Simulation summary

The (110) surface of Cs2TiF6 (space group Fm-3m) (12.7 Å film) was studied in PET-MAD-S 1.6 (machine-learned potential), where its surface energy γ equals 0.19 J/m2. Within r²SCAN, YZr11Ti12Ir12 (space group Cm) is found to have a density of electronic states g(E) within roughly 0.4 eV on either side of the Fermi level of 0.723 states/eV per atom. Ba4NaAgLi2Te4F4 (space group I-42m, tetragonal) was studied in PET-MAD-S 1.6 (machine-learned potential), where its formation enthalpy equals -2.50 eV atom⁻¹. Within HSE, Cr2TeO6 (001) (space group P4_2/mnm, tetragonal) (slab thickness = 18.3 Å) (remark: doubtful: the cell's symmetry or starting geometry may have kept it from a lower structure) is found to have a total magnetic moment per atom of 0.56 μB/atom. Hg2NbF6 (10-10) (space group P-31m, trigonal) (slab thickness = 17.3 Å) was studied in r²SCAN+D3(BJ)-ATM (remark: doubtful), where its work function φ equals 6.38 eV. Within HSE, a neutral interstitial copper atom (Cu_{i}) in AuAgF6 (space group P312, trigonal) (periodic cell with 24 atoms) (remark: doubtful) is found to have a theoretical maximum gap around the Fermi energy of 0.782 eV. Within HSE, CsNaTiO3 (space group Cmcm, orthorhombic) is found to have a lattice parameter a of 6.012 angstrom, a unit cell dimension b of 11.36 angstrom and a length of lattice vector c of 5.606 angstrom. In experiments on it, a = 6.014 Å (powder, Guinier-Simon X-ray diffraction, on the paper's own axes). A neutral iridium monovacancy (V_{Ir}) (site 1 of 3) in Sr2Ir4AlGe3 (space group P-4m2, tetragonal) (periodic cell with 30 atoms) was studied in GGA-PBEsol, where its density of electronic states g(E) within roughly 0.4 eV on either side of the Fermi level equals 0.488 states/eV per atom. Within r²SCAN, neutral zinc on the magnesium site (Zn_{Mg}) (site 1 of 2) in ordered Mg0.25Cd0.375Zn0.375O (space group Pm, monoclinic) (32 atoms per supercell, pure elements as reference) is found to have a defect formation energy of 2.46 eV. PtPd6Au2 (100) (space group C2/m, monoclinic) (slab thickness = 4.2 Å) was studied in MACE-MPA-0 (machine-learned potential), where its surface energy γ equals 1.40 J/m2. Within PET-OMAD-S (machine-learned potential), ordered Pb2SnMgTe3.5S0.5 (space group P1, triclinic) is found to have a cell volume per atom of 30.0 A^3/atom. LuFe4Ge2 (space group P4_2/mnm, tetragonal) was studied in CHGNet 0.3.0 (machine-learned potential), where its cell volume per atom equals 14.2 A^3/atom.